Calculated properties

* tungsten mononitride in P6<sub>3</sub>mc, (10-10) face, t<sub>film</sub> = 7.5 Å: DFT (r2SCAN) vacuum work function 4.3 eV [measured: WN (phase not stated): work function 5 eV (capacitor top electrode material)]
* VGeO4 in Cmmm, (010) surface, 9.7 Å film: DFT (PBE) vacuum work function 5.4 eV
* AuCu3-type YSn<sub>3</sub> in Pm-3m, (111) face, t<sub>film</sub> = 13.4 Å: PW91 vacuum work function 3.9 eV
* delafossite PdCoO2 in R-3m, (11-20) surface, 8.6 Å film: DFT (PBE) vacuum work function 4.7 eV [measured: PdCoO2 (R-3m): work function 7.8 eV (single crystal, (0001) face, scanning tunnelling microscopy)]
* FeNiB2 in P21/m, (010) surface, 4.5 Å film: DFT (PBE) (remark: doubtful) vacuum work function 5.3 eV
* Hf2TiSe6 in C2/m, sheet, 1 layer: PBE+D3(BJ) vacuum work function 5.2 eV
* VPtSe2Te2 in No. 8, free-standing 2D crystal, 1L nanosheet: vdW-DF-cx vacuum work function 4.6 eV
* 4H-niobium diselenide in P-6m2, two-dimensional crystal, thickness of 5 layers: PBE+D3(BJ) vacuum work function 5.6 eV [measured: NbSe2 (P63/mmc): work function 5.9 eV]
* Hf2Mo2CN in Cmmm, (100) surface, 7.0 Å film: DFT (PBEsol) vacuum work function 3.8 eV
* W<sub>3</sub>GeSi<sub>5</sub> in Fmm2, (010) face, t<sub>film</sub> = 6.8 Å: DFT (LDA) vacuum work function 4.5 eV
* GeSb2Se4 in R3m, sheet, 2 layers: DFT (LDA) (remark: doubtful) vacuum work function 4.7 eV
* Ru2Sb2TeS in P21, (100) surface, 11.9 Å film: revPBE (remark: doubtful) vacuum work function 4.5 eV
* TiAl<sub>2</sub> in Cmmm, (010) face, t<sub>film</sub> = 18.2 Å: DFT (PBEsol) vacuum work function 4.3 eV
* MgFeO<sub>2</sub> in R-3m, (11-20) face, t<sub>film</sub> = 7.4 Å: DFT (PBEsol) vacuum work function 3.3 eV
* RuCoSi2 in P4/mmm, (110) surface, 4.1 Å film: vdW-DF-cx vacuum work function 5.0 eV
* SnGeH, two-dimensional crystal: DFT (PBE) (remark: doubtful) vacuum work function 4.3 eV
* Pt<sub>2</sub>CdSn in P-6m2, (11-20) face, t<sub>film</sub> = 8.3 Å: DFT (LDA) vacuum work function 4.8 eV
* SrBi<sub>3</sub>, (111) slab, thickness ≈ 12 Å, Tl substituted for the outermost Bi: DFT (PBEsol) vacuum work function 3.2 eV
* ThAgPO in P4/nmm, (100) face, t<sub>film</sub> = 5.9 Å: DFT (r2SCAN) vacuum work function 3.4 eV
* Li<sub>2</sub>AgSn<sub>2</sub> in I4<sub>1</sub>/amd, (001) face, t<sub>film</sub> = 19.8 Å: DFT (PBEsol) vacuum work function 4.0 eV
* Y<sub>2</sub>BNBr<sub>2</sub>, C<sub>N</sub> in a sheet, 1 of 4 replaced: PW91 (remark: doubtful) vacuum work function 4.6 eV
* Li3Cd in Fm-3m, (110) surface, 13.9 Å film: DFT (PBE) vacuum work function 3.3 eV
* vanadium disilicide, (0001) slab, thickness ≈ 8 Å, W substituted for the outermost V: DFT (PBEsol) vacuum work function 4.4 eV
* 2H-tantalum(IV) sulfide in P6<sub>3</sub>/mmc, two-dimensional crystal, thickness of 3 layers: DFT (LDA) vacuum work function 6.2 eV [measured: TaS2 (P63/mmc): work function 5.6 eV]
* ZrTiSi<sub>2</sub> in Pmn2<sub>1</sub>, (010) face, t<sub>film</sub> = 6.7 Å: r2SCAN+SOC vacuum work function 2.6 eV
* B2 TiRu in Pm-3m, (110) face, t<sub>film</sub> = 10.8 Å: r2SCAN+rVV10 vacuum work function 4.7 eV
* TiNbCN in R3m, (11-20) face, t<sub>film</sub> = 7.7 Å: DFT (r2SCAN) vacuum work function 3.4 eV
* NbWO<sub>4</sub> in Cmmm, (100) face, t<sub>film</sub> = 14.0 Å: DFT (r2SCAN) vacuum work function 4.9 eV
* ScInAl2N4 in R-3m, (11-20) surface, 7.7 Å film: DFT (PBE) vacuum work function 4.3 eV
* Mo5As4 in I4/m, (110) surface, 13.5 Å film: DFT (r2SCAN) vacuum work function 4.2 eV
* AuGa, (001) slab, thickness ≈ 10 Å, Sn substituted for the outermost Ga: revPBE (remark: doubtful) vacuum work function 4.1 eV
* InGaTe2 in R-3m, (11-20) surface, 6.4 Å film: DFT (PBE) vacuum work function 4.4 eV